Simulation summary

layered perovskite Sr2RuO4 (#139), under biaxial strain of -2.4% in the (001) plane / PBE (remark: doubtful) / strain-induced change in total energy: 17.64 meV atom⁻¹
NaLiSe (#216), under biaxial strain of -1.5% in the (001) plane / PBE0@PBE / calculated band-gap energy: 4.10 eV
Ba2Bi2O5 (#14) / r2SCAN / minimum distance from Bi to its nearest neighbors: 2.071 Å / maximum distance from Bi to its first-shell neighbors: 2.447 Å
Li2TaNbO6 (R3) / PBEsol / directional harmonic mean hole mass ⟨1/mh*⟩⁻¹: 2.041 m₀
SnSSe, two-dimensional crystal / PBEsol / calculated smallest direct gap: 1.359 eV
Ni4GeSi (#31), ε = +2% along [010], all other strain components zero / PBE / density of states within about 0.4 eV of the Fermi energy: 0.438 states/eV per atom
B1 CaO / PBEsol / calculated band-gap energy: 3.55 eV; vs expt.: band gap 6.9 eV (direct, optical)
NbWS2Se2, sheet, +4.5% biaxial strain in its plane / PBEsol / density of states within about 0.2 eV of the Fermi energy: 0.441 states/eV per atom / strain-induced change in total energy: 53.94 meV atom⁻¹ / mean normal membrane stress (tension positive): 5.715 N/m
TiSn2S2Se4 (#156) / PBE+D3(BJ) / unit-cell edge length a: 3.674 Å / lattice parameter c: 17.72 Å / density ρ: 5.331 g/cc / ⟨dNN⟩: 2.619 Å / minimum distance from S to its nearest neighbors: 2.585 Å / maximum distance from S to its first-shell neighbors: 2.586 Å
glaserite-type K3NaSe2O8 (#164) / r2SCAN / C33: 82.98 GPa / C44: 16.82 GPa / isotropic Poisson ratio (VRH): 0.248 / polycrystalline longitudinal sound velocity: 4.398 km/s / vt (polycrystal): 2.546 km/s / θD^el: 335.5 K
InS, sheet, -0.8% uniaxial strain in its plane, at right angles to a shortest lattice vector / PBEsol+D3(BJ) (remark: doubtful) / directional harmonic mean hole mass ⟨1/mh*⟩⁻¹: 3.329 m₀
Ga2SeS (#187) / PET-OMAD-S+D3(BJ) (machine-learned potential) / atomic volume: 21.6 A^3/atom
Sc2In2GaN5 (#160), uniaxial strain ε = +3% along [0001] / PBEsol / calculated band-gap energy: 0.74 eV
WMoCo2Al4 (#25), under biaxial strain of -1% in the (001) plane / PBE (remark: not the ground state) / atomic volume: 13.8 A^3/atom
InAl3Sb4 (#38), uniaxial strain ε = +2% along [001] / PBE / directional harmonic mean hole mass ⟨1/mh*⟩⁻¹: 0.100 m₀ / strain-induced change in total energy: 1.917 meV atom⁻¹ / axial stress under uniaxial loading (tensile positive): 1.002 GPa
Sn3SeS5, two-dimensional crystal / MS2 (remark: doubtful) / valence band maximum below the vacuum level: 6.76 eV
HfSiO4 (#164) / PBE / enthalpy of formation: -2.90 eV/atom; vs expt.: HfSiO4 (I41/amd): formation enthalpy -2050 kJ/mol (powder, 298 K, drop solution calorimetry)
InGaSSe (#187) / r²SCAN+D4 / average electron effective mass: 0.18 m₀
Ba2SbTaO6 (#148) / PBE / atomic volume: 15.8 A^3/atom
Hf3ZrO8 (#115), under biaxial strain of -2% in the (100) plane / r2SCAN / average electron effective mass: 0.98 m₀
CoNi4Si10 (Immm) / PBEsol / atomic volume: 12.8 A^3/atom
cubic perovskite LaAlO3, uniaxial strain ε = +2% along [110] / PBE / lowest ω_opt(Γ) (< 0 if imaginary): 108.3 cm-1
GaAlSb2 (#160) / r2SCAN / lowest ω_opt(Γ) (< 0 if imaginary): 49.81 cm-1
L12 Fe3Pt (Pm-3m) / LDA / net magnetic moment μ: 1.89 Bohr magnetons per atom; vs expt.: saturation moment per atom 2.24 μB (Cu3Au type, 0 K, ordered state)